Computed values

| compound | space group | system | expt. | functional | remark | result |
|---|---|---|---|---|---|---|
| Sr2SnO4 | Fddd | - | - | MACE-MPA-0 (machine-learned potential) | - | formation energy -2.48 eV per atom |
| tetragonal Na3AuO2 (sodium gold oxide) | P42/mnm | (100)-oriented surface, thickness t = 14.5 Å | - | HSE06 | - | calculated band gap 2.60 eV |
| γ-CuI | F-43m | - | band gap = 2.95 eV | optB88-vdW | - | calculated widest gap near the Fermi level 0.861 eV; calculated gap between filled and empty levels 0.861 eV |
| monoclinic Sb4ScBi3Se6Te6 | Pm | - | - | r2SCAN+D3(BJ) | - | formation energy -0.45 eV per atom |
| Mg3In2SnO8 | Cm | neutral O vacancy (site 2 of 8), 28-atom cell | - | PBE0 | - | calculated gap between filled and empty levels 1.805 eV |
| Hf2TaNbGe2 | Immm | - | - | N12 | - | density of states within about 0.2 eV of the Fermi level 0.484 states/eV per atom |
| BaAu2GaSi | P4/nmm | neutral Ga vacancy, 30-atom cell | - | vdW-DF-cx | - | density of states within about 0.4 eV of the Fermi level 0.529 states/eV per atom |
| triclinic Ga7N2P3As2 | P1 | O incorporated on the N sublattice (O_N) (site 2 of 2), site fraction 1/4 | - | r2SCAN+D3(BJ)-ATM | - | substitution energy -1.73 eV |
| purple plague (AuAl2) | Fm-3m | Li substituting for Al, 1 in 32 | - | r2SCAN | doubtful | substitution energy 0.22 eV |
| rhombohedral Ca3Gd4O9 (calcium gadolinium oxide) | R3 | In incorporated on the Ca sublattice (In_Ca) (site 3 of 3), site fraction 1/6 | - | PBEsol | doubtful | net spin moment of the cell 56.12 μB; largest spin moment on one atom 6.845 μB |
| tetragonal Zr8Ga3Co intermetallic | P422 | - | - | r2SCAN | - | formation energy -0.41 eV per atom |
| Cs4SSe | R-3m | I substituting for S, 1 in 4 | - | PBEsol+D3(BJ) | doubtful: the moment doesn't fit the electron count, so bands are partly filled on this k-mesh | net spin moment of the cell 0.750 μB; largest spin moment on one atom 0.014 μB |